| Crystal | Space group | System | Method | Remark | Result | expt. |
|---|---|---|---|---|---|---|
| (1 1 0)-oriented zinc-blende Si0.5Sn0.5 surface | - | 10.7 Å film, hydrogen-capped | RPBE | - | ionization energy 4.42 eV | - |
| EuFe2As2 | I4/mmm | - | PBEsol | - | density of states within about 0.4 eV of the Fermi level 1.470 states/eV per atom; spin polarisation near the Fermi level 56.62 %; largest spin moment on one atom 6.657 μB | ordered moment 6.8 μB (for Eu, in the orthorhombic phase that it takes on cooling) |
| β-CuI | P63mc | - | PBEsol | - | lattice constant a 4.181 Å; lattice constant c 6.890 Å | a = 4.31 Å (hP4) |
| (1 1 0)-oriented beta-NiAl surface | - | 6.1 Å film | revPBE | doubtful: it includes the strain energy of another functional's geometry | surface energy 1.46 J/m2 | - |
| ZrVP | Pnma | (100) surface, 9.8 Å film | r2SCAN | doubtful: it includes the strain energy of another functional's geometry | surface energy 2.45 J/m2 | - |
| BaHfAl4 | R3m | neutral Ba interstitial, under +1% of biaxial strain in the (111) plane, 24-atom cell | PBE | - | density of states within about 0.4 eV of the Fermi level 0.553 states/eV per atom | - |
| HfZr2N3 | P-3m1 | - | PBE | - | density of states within about 0.4 eV of the Fermi level 0.296 states/eV per atom | - |
| ordered Sn0.5Ge0.5 | R-3m | Sb_Sn, 1 in 14 | PBE | - | density of states within about 0.4 eV of the Fermi level 0.207 states/eV per atom | - |
| (11-20)-oriented ScZnInO4 surface | R3m | 8.5 Å film | PBEsol | - | mean distance to the nearest neighbour 1.985 Å; distance between the film's outermost nuclei 6.964 Å; shortest distance between two atoms 1.877 Å | - |
| (1 1 0)-oriented rutile TiO2 surface | P42/mnm | 9.9 Å film | PBE | - | electron affinity 5.99 eV | TiO2 (rutile, P42/mnm): electron affinity 4 eV |
| Mg5ZnO6 | Amm2 | V_Zn^×, 48-atom cell | revPBE+D3(BJ) | doubtful: the moment doesn't fit the electron count, so bands are partly filled on this k-mesh | net spin moment of the cell 1.049 μB; largest spin moment on one atom 0.163 μB | - |
| 2H-LaBr2 | P63/mmc | two-dimensional crystal, 4 layers | LDA | - | work function 4.31 eV | - |